HSE06 run on cubic TaTcIrAl(110) (F-43m), film 8.7 angstroms in thickness finished: calculated band gap E_g = 0.0 eV
MS-B86bl run on hexagonal RhSn(10-10) (P63/mmc), film 10.1 angstroms in thickness finished: calculated band gap E_g = 0.0 eV
HSE06 run on tetragonal La5SiTe4(100) (I4/m), film 10.0 angstroms in thickness finished: calculated band gap E_g = 0.0 eV
HSEsol run on tetragonal BaHAt(100) (P4/nmm), film 11.8 angstroms in thickness finished: calculated band gap E_g = 3.6 eV
HSE06 run on rhombohedral CaMgAu2(11-20) (R-3m), film 7.0 angstroms in thickness finished: calculated band gap E_g = 0.0 eV
WC run on cubic Zn4CuNiSe8 (F-43m) finished: calculated band gap E_g = 0.0 eV
r2SCAN+rVV10 run on monoclinic vanadium tetraphosphide(001) (C2/m), film 9.8 angstroms in thickness finished: calculated band gap E_g = 0.0 eV
WC run on cubic MnRhTe (F-43m) finished: calculated band gap E_g = 0.0 eV
PBEsol run on hexagonal RbZnP (P63/mmc) finished: calculated band gap E_g = 0.7 eV
HISS run on Pb4SnS5 (I4/m), (110) surface, 6.6 Å film finished: calculated band gap E_g = 1.6 eV [measured: bulk Pb0.8Sn0.2S (alloy, Pnma): band gap 1.22 eV (295 K, diffuse reflectance)]
HSE06 run on BaSr2Zn, (110) surface slab, with a thickness of about 8 Å, orientation given in the ordered crystal's own axes finished: calculated band gap E_g = 0.0 eV
HSE06@PBE run on trigonal tin dioxide (P-3m1) finished: calculated band gap E_g = 3.5 eV [measured: SnO2 (P42/mnm): band gap 3.6 eV (bulk)]
OFR2 run on hexagonal Y3Pt2AuZn3 (P-62m) finished: calculated band gap E_g = 0.0 eV
HSE06 run on trigonal ordered InP0.5Sb0.5 (P-3m1) finished: calculated band gap E_g = 0.0 eV
WC run on Sr2RuCoSi2 (P-4m2) finished: calculated band gap E_g = 0.0 eV
PBEsol run on orthorhombic Hf3GaN(110) (Cmcm), film 9.5 angstroms in thickness finished: calculated band gap E_g = 0.0 eV